DFT results

Crystal & Symmetry & measured & Functional & Volume [Å³ per atom] \\
\hline
gold iridium telluride (AuIr2Te4) & Fd-3m, #227 & - & r²SCAN+rVV10 & 25.1 \\
Be4B6O12Se & I-43m & - & r²SCAN & 8.1 \\
barium copper gallium sulfide (BaCu2GaS4) & I-42m, #121 & - & r²SCAN & 21.1 \\
GdInF6 & Fm-3m & - & r²SCAN & 19.8 \\
yttrium iridium copper carbide (Y2IrCuC) & P4/mmm, #123 & - & r²SCAN & 18.8 \\
rubidium sodium neptunium bromide (RbNaNpBr6) & P-31c, #163 & - & r²SCAN+rVV10 & 37.5 \\
Li2W(PO4)2 & P2_1/c, #14 & - & r²SCAN+U & 11.7 \\
Hf-Cu-Ga compound Hf2CuGa2 & C2/m, #12 & - & r²SCAN & 16.9 \\
Cs4N2Br3 & C2/c & - & r²SCAN+rVV10 & 40.6 \\
NaAg(NO3)2 & C2/c & - & r²SCAN & 12.7 \\
HfAgAu2 & Pmmn & - & r²SCAN & 18.0 \\
barium lutetium molybdenum oxide (Ba3Lu2MoO9) & P-3m1, #164 & - & r²SCAN & 14.9 \\
Sr-Al compound Sr2Al & I4/mmm, #139 & - & r²SCAN & 38.9 \\
Sc3Ni3Al & Cmcm & - & r²SCAN & 16.2 \\
Cs2YbBr2F2 & I4/mmm, #139 & - & r²SCAN+rVV10 & 28.2 \\
ordered FeSb1.5As0.5 & Pm, #6 & - & r²SCAN & 19.9 \\
CrMoSe4 & P-6m2 & - & r²SCAN+rVV10 & 20.4 \\
Ba-Ag-Ga-Sn compound Ba2AgGa4Sn3 & P-4m2, #115 & - & r²SCAN & 26.2 \\
C16H12Br2N4O & Fdd2, #43 & - & r²SCAN+rVV10 & 10.5 \\
Ca-Ag-Zn compound Ca3AgZn8 & R3m, #160 & - & r²SCAN & 18.3 \\
ordered Mg0.75Hg0.25 & R32, #155 & volume 21.68 Å³/atom (diffraction) & r²SCAN & 21.6 \\
V4C2P & Cmcm, #63 & - & r²SCAN & 10.7 \\
Pr(SO4)(OH) & P2_1/c, #14 & volume 11.59 Å³/atom (293 K, diffraction) & r²SCAN & 11.7 \\
CrSnO2 & R-3m & - & r²SCAN+U & 13.3 \\